Compound  Space group  System  Functional  Remark  Average volume per atom [Å^3/atom]  measured
lanthanum scandium gallium oxide (La₂ScGaO₆)  P2₁/c  -  GGA-PBEsol  -  12.4  -
Ru-Cu-Al compound RuCuAl₂  Amm2  biaxially strained by -3% in the (001) plane  PET-OMat-S (machine-learned potential)  -  13.2  -
Sn2SSe3  P-3m1  P-3m1 order with 25% unlike pairs  PET-MAD-S 1.6+D3(BJ) (machine-learned potential)  -  25.2  -
Hf-Zr-Ni compound HfZrNi₆  P6̄m2  +1% uniaxial deformation along [112̄0]  GGA-PBE  -  13.1  -
Tl2Au2SnS4  Ibam  -  MACE-MPA-0 (machine-learned potential)  -  27.9  -
Sn2Ge3Si3  P3m1  at 2 GPa  MACE-MPA-0 (machine-learned potential)  -  24.2  -
A15 GaMo₃  -  biaxially strained by +1.2% in the (110) plane  PET-OMAD-S (machine-learned potential)  -  15.0  unstrained GaMo3 (Pm-3n): volume 15.06 Å³/atom (30 K, diffraction)
copper indium gallium oxide (Cu₂InGaO₄)  P3̄m1  -  AM05  -  12.3  -
ZnGeNAs  P3m1  under an applied pressure of 2.5 GPa  GGA-PBE  -  16.8  -
layered perovskite strontium orthotitanate  -  -  GGA-PBEsol  -  13.4  volume 13.58 Å³/atom (diffraction)
Co-Ni-Fe compound Co₂NiFe  I4/mmm  -  GGA-PBEsol  -  10.6  -
Fe-Co-Ni compound Fe₂CoNi₂  I4mm  -  MACE-MPA-0 (machine-learned potential)  -  11.4  -
HfTa  P-3m1  -  GGA-PBE  -  20.4  -
zirconium tetraiodide (ZrI₄)  P4̄3m  biaxially strained by +1% in the (001) plane  rev-vdW-DF2  -  47.0  -
GeSiO₄  P6₃  +3% uniaxial deformation along [0001]  rigid-ion Morse (force field)  doubtful  19.1  -
GeSi₂C₂  R3m  -  LDA  -  12.6  -
lithium niobium bismuth oxide (Li₂NbBiO₆)  R3̄  biaxially strained by -2% in the (112̄0) plane  GGA-PBEsol  -  10.9  -
cobalt silver silicide (CoAgSi₂)  Pmc2₁  biaxially strained by -1% in the (100) plane  MACE-MPA-0 (machine-learned potential)  doubtful: it relaxed to a cell whose proportions differ from the given one's by over 8%  13.9  -
Sn₃CGe₂  P3m1  -  PET-OMat-S (machine-learned potential)  -  25.3  -
SrCaGaTaO6  I-4  +3.6% biaxial strain in the (001) plane  MACE-MPA-0 (machine-learned potential)  -  12.9  -
tungsten molybdenum oxide (W₃MoO₁₂)  Pmm2  -  PET-MAD-S 1.6 (machine-learned potential)  -  14.0  -
Sn3Si5Ge8  Cm  Cm order with 54% unlike pairs  GGA-PBE  -  24.7  -
PbRe₆GeC₂  P4/mmm  -  GGA-PBEsol  -  13.9  -
GaInPSb  R3m  -  GGA-PBEsol  -  27.1  -
titanium tetrachloride (TiCl₄)  P2/c  -  PET-OMAD-S+D3(BJ) (machine-learned potential)  -  23.0  TiCl4 (P21/c): volume 29.62 Å³/atom (150 K, diffraction)
Mn-Fe-Co-Ni compound MnFe₂Co₂Ni₇  Pmmm  biaxially strained by -1% in the (001) plane  GGA-PBE  -  11.1  -
Ge₉Si  I4̄m2  -  PET-MAD-S 1.6 (machine-learned potential)  -  22.6  -
La-Mg compound La₃Mg  Pm3̄m  -  MACE-MPA-0 (machine-learned potential)  -  34.0  -
strontium copper antimonide (SrCu₂Sb₂)  P4/nmm  -  rev-vdW-DF2  -  23.3  -
Nb₃TaSn₂Ge₄Sb₂  I4mm  -  SevenNet-l3i5 (machine-learned potential)  -  19.1  -
Al₅PSb₄  R3m  -  GGA-PBE  -  28.3  -
scandium tantalum oxide (ScTaO₂)  Pnnm  biaxially strained by -0.5% in the (100) plane  GGA-PBEsol  -  10.6  -